- 2H-CuO2Sc [P63/mmc], Pt_Sc, 1 of 8 replaced: HSE06 lattice constant a 3.213 Å, lattice constant c 11.42 Å, mean distance from the doped site to its 6 nearest neighbours 2.162 Å, change in volume per atom 0.140 %
- (100)-oriented BiInS2 surface [P21/m], 12.5 Å thin film: r2SCAN surface energy 0.26 J/m2
- Ba3Nb2O9Y [P-3m1], neutral Y_i, 30-atom supercell, elemental reference states: r2SCAN formation energy 5.18 eV
- AlHfLiPt [F-43m], Ge_Al, 1 of 8 replaced: PBEsol theoretical widest gap near the Fermi level 1.412 eV, theoretical gap between filled and empty levels 0.000 eV
- InPd2Sr [R-3m], neutral V_Pd, periodic cell with 32 atoms: PBEsol density of states within about 0.4 eV of the Fermi level 0.479 states/eV per atom
- TeZn [P6422]: mBEEF theoretical widest gap near the Fermi level 0.869 eV, theoretical gap between filled and empty levels 0.869 eV; vs measured: TeZn (F-43m): band gap = 2.39 eV (2 K)
- Br3CsPb [Cmcm]: revM11 theoretical band gap 8.31 eV
- Ni3Fe4Cu [Cmmm]: WC (remark: doubtful: it includes the strain energy of another functional's geometry) formation energy -0.01 eV/atom
- Ag2AsMgS4 [I-4], Cd_Ag (site 2 of 2), 1 of 8 replaced: r²SCAN+SOC substitution energy -1.22 eV
- (010)-oriented HOSeY surface [P21/m], 17.8 Å thin film: LDA electron affinity 2.78 eV
- HfPtSe6Sn, substitutional vanadium on the Sn site in a sheet, 1 of 4 replaced: r2SCAN work function 5.87 eV
- As4BeSi2Zn [I-4]: PBEsol formation energy -0.17 eV/atom
- ZrWMoS6, neutral S vacancy (next to 2 Mo and 1 W) in a sheet, 27-atom cell: r2SCAN height between the outermost atoms 3.296 Å, mean outward shift of the defect site's first shell of neighbours -0.028 Å, largest shift of a host atom 0.127 Å
- (110)-oriented Al3NbNi2 surface [P4/mmm], 4.0 Å thin film: WC work function 4.23 eV
- GeO8Zr3 [I-42m], Ir_Ge, 1 of 4 replaced: r²SCAN+D3(BJ) net spin moment of the cell 1 μB, largest spin moment on one atom 0.528 μB
- IrLaP2Ru [P4/nmm], neutral H_i, periodic cell with 30 atoms: optB88-vdW density of states within about 0.4 eV of the Fermi level 0.361 states/eV per atom